DFT results

## HgCdMg2Se4 (Pm), biaxially strained by +0.5% in the (100) plane
DFT (r2SCAN) results
a: 7.310 Å
lattice constant b: 4.458 Å
cell parameter along the c axis: 7.412 Å
crystal density: 4.846 g/cm³
mean distance to the closest neighbouring atom: 2.599 Å
distance from mercury to the closest atom in its first coordination shell: 2.645 Å

## Y2Sb (P4/nmm)
DFT (r2SCAN) results
a: 4.482 Å
cell parameter along the c axis: 8.451 Å
crystal density: 5.859 g/cm³
mean distance to the closest neighbouring atom: 3.136 Å

## TiAl2MgO6 (R3), -3.6% [0001] uniaxial strain
hybrid DFT (HSE06) results
a: 4.945 Å
cell parameter along the c axis: 12.77 Å
crystal density: 4.091 g/cm³
mean distance to the closest neighbouring atom: 1.877 Å
distance from titanium to the closest atom in its first coordination shell: 1.894 Å
distance from Ti to its farthest first-shell neighbor: 2.024 Å

## Hf2PSe2 (R-3m)
r2SCAN+D3(BJ) results
a: 3.695 Å
cell parameter along the c axis: 27.66 Å
crystal density: 8.317 g/cm³
mean distance to the closest neighbouring atom: 2.629 Å

## Hf2Si (P6_3/mmc)
DFT (r2SCAN) results
a: 4.719 Å
cell parameter along the c axis: 5.660 Å
crystal density: 11.71 g/cm³
mean distance to the closest neighbouring atom: 2.760 Å
lab value: Hf2Si (C16, I4/mcm): density 11.7 g/cm³ (X-ray density)

## ScZrRhCu (F-43m)
DFT (r2SCAN) results
a: 6.503 Å
crystal density: 7.309 g/cm³
mean distance to the closest neighbouring atom: 2.816 Å
distance from zirconium to the closest atom in its first coordination shell: 2.816 Å
distance from Zr to its farthest first-shell neighbor: 2.816 Å

## 4H-ZnS, +2.4% [11-20] uniaxial strain
DFT (r2SCAN) results
a: 3.804 Å
cell parameter along the c axis: 12.41 Å
crystal density: 4.094 g/cm³
mean distance to the closest neighbouring atom: 2.335 Å
distance from sulfur to the closest atom in its first coordination shell: 2.335 Å
distance from S to its farthest first-shell neighbor: 2.348 Å
lab value: unstrained ZnS (4H, P63mc): a = 3.82, c = 12.48 Å; unstrained ZnS (α (hexagonal), P63mc): density 4.09 g/cm³ (theoretical density)

## orthorhombic Bi2SiO5 (Cmc2_1), -3% [100] uniaxial strain
DFT (r2SCAN) results
a: 14.78 Å
lattice constant b: 5.560 Å
cell parameter along the c axis: 5.355 Å
crystal density: 7.939 g/cm³
mean distance to the closest neighbouring atom: 1.892 Å
distance from silicon to the closest atom in its first coordination shell: 1.604 Å
lab value: Bi2SiO5 (Cmc21): a = 15.19, c = 5.314 Å (on the paper's own axes)

## InZr2N MAX phase, -0.75% [0001] uniaxial strain
DFT (r2SCAN) results
a: 3.299 Å
cell parameter along the c axis: 14.79 Å
crystal density: 7.417 g/cm³
mean distance to the closest neighbouring atom: 2.482 Å
distance from indium to the closest atom in its first coordination shell: 3.106 Å
distance from In to its farthest first-shell neighbor: 3.299 Å
lab value: unstrained InZr2N (MAX phase, P63/mmc): a = 3.27, c = 14.83 Å; unstrained InZr2N (hexagonal, P63/mmc): density 7.53 g/cm³ (X-ray density)

## MgTe (R3m), at 0.5 GPa
DFT (r2SCAN) results
a: 4.552 Å
cell parameter along the c axis: 33.40 Å
crystal density: 3.788 g/cm³
mean distance to the closest neighbouring atom: 2.785 Å
distance from tellurium to the closest atom in its first coordination shell: 2.783 Å
distance from Te to its farthest first-shell neighbor: 2.789 Å
lab value: MgTe (wurtzite, P63mc) at ambient pressure: density 3.85 g/cm³

## Ni2PdGe4 (R-3m)
DFT (r2SCAN) results
a: 3.810 Å
cell parameter along the c axis: 25.37 Å
crystal density: 8.034 g/cm³
mean distance to the closest neighbouring atom: 2.428 Å
distance from germanium to the closest atom in its first coordination shell: 2.366 Å
distance from Ge to its farthest first-shell neighbor: 2.987 Å

## PdLaSi (I4_1md), +1.5% [110] uniaxial strain
DFT (r2SCAN) results
a: 4.302 Å
cell parameter along the c axis: 14.61 Å
crystal density: 6.716 g/cm³
mean distance to the closest neighbouring atom: 2.708 Å
distance from lanthanum to the closest atom in its first coordination shell: 3.206 Å
distance from La to its farthest first-shell neighbor: 3.327 Å

## PdGaO2 (P63/mmc)
DFT (r2SCAN) results
a: 2.928 Å
cell parameter along the c axis: 12.15 Å
crystal density: 7.663 g/cm³
mean distance to the closest neighbouring atom: 1.984 Å

## PbSi3CGe3 (Pmm2), biaxially strained by +3.6% in the (100) plane
DFT (r2SCAN) results
a: 3.839 Å
lattice constant b: 7.901 Å
cell parameter along the c axis: 5.682 Å
crystal density: 5.024 g/cm³
mean distance to the closest neighbouring atom: 2.224 Å
distance from carbon to the closest atom in its first coordination shell: 1.930 Å

## ZnSiN2 (R3m), at 9 GPa
DFT (r2SCAN) results
a: 3.011 Å
cell parameter along the c axis: 15.34 Å
crystal density: 5.024 g/cm³
mean distance to the closest neighbouring atom: 1.756 Å
distance from nitrogen to the closest atom in its first coordination shell: 1.631 Å
distance from N to its farthest first-shell neighbor: 2.052 Å

## Ti6O (P-31m), biaxially strained by -1% in the (11-20) plane
DFT (r2SCAN) results
a: 5.077 Å
cell parameter along the c axis: 4.679 Å
crystal density: 4.777 g/cm³
mean distance to the closest neighbouring atom: 2.079 Å
distance from titanium to the closest atom in its first coordination shell: 2.074 Å
distance from Ti to its farthest first-shell neighbor: 2.093 Å
lab value: unstrained Ti6O (P-31m): a = 5.13, c = 4.74 Å (diffraction)

## B3PAsSb (P3m1), biaxially strained by -1.5% in the (0001) plane
DFT (r2SCAN) results
a: 3.390 Å
cell parameter along the c axis: 8.489 Å
crystal density: 5.111 g/cm³
mean distance to the closest neighbouring atom: 2.033 Å
distance from phosphorus to the closest atom in its first coordination shell: 1.921 Å
distance from P to its farthest first-shell neighbor: 2.053 Å

## CuRhTe4 (P2/m), at 2 GPa
DFT (r2SCAN) results
a: 5.268 Å
lattice constant b: 3.957 Å
cell parameter along the c axis: 7.030 Å
crystal density: 7.670 g/cm³
mean distance to the closest neighbouring atom: 2.612 Å
distance from tellurium to the closest atom in its first coordination shell: 2.576 Å

## Hg5Se4Te (R3m)
DFT (r2SCAN) results
a: 4.429 Å
cell parameter along the c axis: 54.23 Å
crystal density: 7.821 g/cm³
mean distance to the closest neighbouring atom: 2.689 Å

## Al3ScN4 (Amm2), at 10 GPa
DFT (r2SCAN) results
a: 3.122 Å
lattice constant b: 6.291 Å
cell parameter along the c axis: 8.868 Å
crystal density: 3.470 g/cm³
mean distance to the closest neighbouring atom: 1.886 Å
distance from aluminum to the closest atom in its first coordination shell: 1.843 Å

## NiPdTe4 (P2/m)
r2SCAN+D3(BJ) results
a: 5.180 Å
lattice constant b: 3.942 Å
cell parameter along the c axis: 6.864 Å
crystal density: 8.004 g/cm³
mean distance to the closest neighbouring atom: 2.606 Å
lattice angle β of the conventional cell: 90.12 deg

## GaIn3Y4Se2 (Pm)
DFT (r2SCAN) results
a: 7.530 Å
lattice constant b: 4.339 Å
cell parameter along the c axis: 8.081 Å
crystal density: 6.137 g/cm³
mean distance to the closest neighbouring atom: 2.830 Å
lattice angle β of the conventional cell: 108.1 deg

## ZnBaO2 (Cmcm), biaxially strained by +1% in the (010) plane
DFT (r2SCAN) results
a: 3.514 Å
lattice constant b: 11.91 Å
cell parameter along the c axis: 6.013 Å
crystal density: 6.196 g/cm³
mean distance to the closest neighbouring atom: 2.182 Å
distance from oxygen to the closest atom in its first coordination shell: 1.974 Å

## ZnCo3 (P4/mmm)
DFT (r2SCAN) results
a: 2.544 Å
cell parameter along the c axis: 7.066 Å
crystal density: 8.795 g/cm³
mean distance to the closest neighbouring atom: 2.480 Å

## InGa3As2Sb2 (Amm2)
DFT (r2SCAN) results
a: 4.258 Å
lattice constant b: 8.489 Å
cell parameter along the c axis: 12.06 Å
crystal density: 5.465 g/cm³
mean distance to the closest neighbouring atom: 2.556 Å

## LiTiPdIn (F-43m)
DFT (r2SCAN) results
a: 6.334 Å
crystal density: 7.215 g/cm³
mean distance to the closest neighbouring atom: 2.743 Å

## bct Si (I4/mmm), +0.75% [001] uniaxial strain
DFT (r2SCAN) results
a: 6.639 Å
cell parameter along the c axis: 3.870 Å
crystal density: 2.187 g/cm³
mean distance to the closest neighbouring atom: 2.349 Å
distance from silicon to the closest atom in its first coordination shell: 2.349 Å
distance from Si to its farthest first-shell neighbor: 2.378 Å
lab value: unstrained Si (cubic, Fd-3m): density 2.33 g/cm³ (298 K)

## LaBrClI (Pm)
hybrid DFT (HSE06) results
a: 7.726 Å
lattice constant b: 4.511 Å
cell parameter along the c axis: 8.251 Å
crystal density: 4.886 g/cm³
mean distance to the closest neighbouring atom: 3.084 Å
lattice angle β of the conventional cell: 115.7 deg

## CuS (P42/mmc)
DFT (r2SCAN) results
a: 3.445 Å
cell parameter along the c axis: 6.016 Å
crystal density: 4.448 g/cm³
mean distance to the closest neighbouring atom: 2.287 Å
S–neighbour distance averaged over the 4 closest atoms: 2.287 Å
lab value: CuS (covellite, P63/mmc): density 4.6 g/cm³

## Sn3Ge3N8 (R-3m)
DFT (r2SCAN) results
a: 6.091 Å
cell parameter along the c axis: 15.10 Å
crystal density: 7.045 g/cm³
mean distance to the closest neighbouring atom: 2.036 Å

## W (Im-3m), +0.5% uniaxial strain along [111]
DFT (r2SCAN) results
a: 3.170 Å
crystal density: 19.16 g/cm³
mean distance to the closest neighbouring atom: 2.741 Å
distance from tungsten to the closest atom in its first coordination shell: 2.741 Å
distance from W to its farthest first-shell neighbor: 2.758 Å
average transverse strain: -0.171 %
lab value: unstrained W (bcc, Im-3m): a = 3.165 Å (298 K), density 19.3 g/cm³ (wire)

## B4PAsSb2 (Pmm2), at 6 GPa
DFT (r2SCAN) results
a: 3.450 Å
lattice constant b: 3.453 Å
cell parameter along the c axis: 9.827 Å
crystal density: 5.570 g/cm³
mean distance to the closest neighbouring atom: 2.092 Å
distance from phosphorus to the closest atom in its first coordination shell: 2.013 Å